simple cubic Sn / GGA-PBEsol / atomic volume 27.9 A^3/atom [experiment: Sn (I41/amd): volume = 27.06 Å³/atom (298 K, diffraction)]
Sc$_2$Ti$_2$Se$_7$ (C2/m) / LDA+U / atomic volume 26.0 A^3/atom
wurtzite ZnS (P63mc) / r²SCAN / atomic volume 19.6 A^3/atom [experiment: volume = 19.81 Å³/atom (diffraction)]
YF$_3$ (Pm$\bar{3}$m) / PET-OMat-S (machine-learned potential) / atomic volume 20.9 A^3/atom [experiment: YF3 (Pnma): volume = 11.95 Å³/atom (diffraction)]
MnFeO$_3$ (R3c), under an applied pressure of 6 GPa / PET-OMat-S (machine-learned potential) / atomic volume 10.3 A^3/atom
Mo$_4$GaTe$_8$ (F$\bar{4}$3m) / GGA-PBE / atomic volume 25.5 A^3/atom
MgS (P6$_3$mc), under an applied pressure of 12 GPa / GGA-PBEsol / atomic volume 19.4 A^3/atom [experiment: MgS (Fm-3m) at ambient pressure: volume = 17.61 Å³/atom (diffraction)]
GaAl$_2$B$_3$As$_6$ (P3m1) / DFT-LDA / atomic volume 17.6 A^3/atom
TiSi2O6 (C222) / MACE-MPA-0 (machine-learned potential) / atomic volume 15.9 A^3/atom
TiSi$_5$C$_6$ (P3m1) / GGA-PBE / atomic volume 10.9 A^3/atom
Y$_2$CrN$_2$O$_2$ (P$\bar{6}$m2), under an applied pressure of 2.5 GPa / GGA-PBE / atomic volume 12.7 A^3/atom
CuMnVO4 (Cmcm) / PBE+U / atomic volume 12.1 A^3/atom [experiment: volume = 11.67 Å³/atom (293 K, diffraction)]
SnPtS$_4$ (P3m1), biaxially strained by -0.8% in the (0001) plane / PBE+D3(BJ) / atomic volume 20.4 A^3/atom
CrMoN$_2$ (Pmm2), biaxially strained by -1.5% in the (001) plane / GGA-PBEsol / atomic volume 8.7 A^3/atom
Mo4SSe7 (Pm), -1.5% biaxial strain in the (001) plane / PET-MAD-S 1.6+D3(BJ) (machine-learned potential) / atomic volume 19.9 A^3/atom
TiPI (P3m1) / PBE+D3(BJ) / atomic volume 22.9 A^3/atom
PbFe$_2$HfO$_6$ (R32) / GGA-PBEsol / atomic volume 10.8 A^3/atom
24R-SiC (R3m), under an applied pressure of 8 GPa / PET-OMat-S+D3(BJ) (machine-learned potential) / atomic volume 9.9 A^3/atom [experiment: SiC (24-layer polytype, R3m) at ambient pressure: volume = 10.37 Å³/atom (diffraction)]
ordered Sc$_{0.5}$Ga$_{0.25}$Al$_{0.25}$N (C2/m) / DFT-LDA / atomic volume 9.8 A^3/atom
PbSi$_7$C$_8$ (P3m1) / PET-OMat-S (machine-learned potential) / atomic volume 11.4 A^3/atom
delta′-NbN (P6$_3$/mmc) / optB86b-vdW / atomic volume 10.6 A^3/atom [experiment: volume = 10.55 Å³/atom (diffraction)]
CuAuBrI (Pmm2), under an applied pressure of 3 GPa / GGA-PBEsol / atomic volume 25.6 A^3/atom
Ba$_2$SrTi$_3$O$_9$ (P$\bar{3}$m1) / GGA-PBE / atomic volume 12.8 A^3/atom
TaV$_4$Si$_3$ (I4/mcm) / GGA-PBEsol / atomic volume 13.5 A^3/atom
AuGaAl (F$\bar{4}$3m) / optB86b-vdW / atomic volume 18.5 A^3/atom
L11 PtCo / PET-OMat-S (machine-learned potential) / atomic volume 13.6 A^3/atom [experiment: PtCo (P4/mmm): volume = 13.34 Å³/atom (diffraction)]
ordered Ge$_{0.5}$Si$_{2.5}$N$_4$ (I$\bar{4}$), -3% strain applied along the [110] axis / GGA-PBEsol / atomic volume 9.7 A^3/atom
ordered Cd$_{0.25}$Hg$_{0.75}$Se$_{0.5}$Te$_{0.5}$ (Pm), biaxially strained by -1.2% in the (001) plane / GGA-PBEsol / atomic volume 31.2 A^3/atom
Ta$_5$TiC$_6$ (Cmmm), -0.75% strain applied along the [100] axis / PET-MAD-S 1.6 (machine-learned potential) / atomic volume 10.9 A^3/atom
InBi (P63mc) / GGA-PBEsol / atomic volume 37.9 A^3/atom [experiment: InBi (P4/nmm): volume = 29.88 Å³/atom (diffraction)]
Ga$_2$AlSbAs$_2$ (P3m1), -1% strain applied along the [11$\bar{2}$0] axis / GGA-PBEsol / atomic volume 24.9 A^3/atom
ordered Na$_{0.75}$Li$_{0.25}$NbO$_3$ (C2) / PET-MAD-S 1.6 (machine-learned potential) / atomic volume 13.4 A^3/atom